Computed values

CsIrTe2 in R-3m, +0.75% uniaxial strain along [0001] by DD-r2SCANH -> theoretical smallest direct gap 1.665 eV
Al1 Au1 Ba2 O4 in No. 123 by HSE06 hybrid DFT -> theoretical smallest direct gap 3.175 eV
Al1 Ga1 In2 S4 in No. 82 by GW (G₀W₀@HSE06) -> theoretical smallest direct gap 2.897 eV
ordered Mg0.2Cd0.8Se in No. 82 by HSE06 hybrid DFT -> theoretical smallest direct gap 1.918 eV, orientationally averaged effective hole mass (harmonic average) 0.327 m0
Cd1 Pb3 S1 Se2 Te1 in No. 8, on the lattice of CdHg3Se2STe by HSE06 hybrid DFT -> theoretical smallest direct gap 1.509 eV
Cd1 Mg2 O4 Zn1 in No. 166, +3% uniaxial strain along [0001] by r2SCAN meta-GGA -> theoretical smallest direct gap 2.193 eV
2H β-GaSe, at 2 GPa by evGW@r2SCAN -> theoretical smallest direct gap 2.469 eV [measured: GaSe (P63/mmc) at ambient pressure: smallest direct gap 1.97 eV (powder, diffuse reflectance)]
O3-LiCoO2, +3.6% uniaxial strain along [1-100] by HSE06 hybrid DFT -> theoretical smallest direct gap 4.240 eV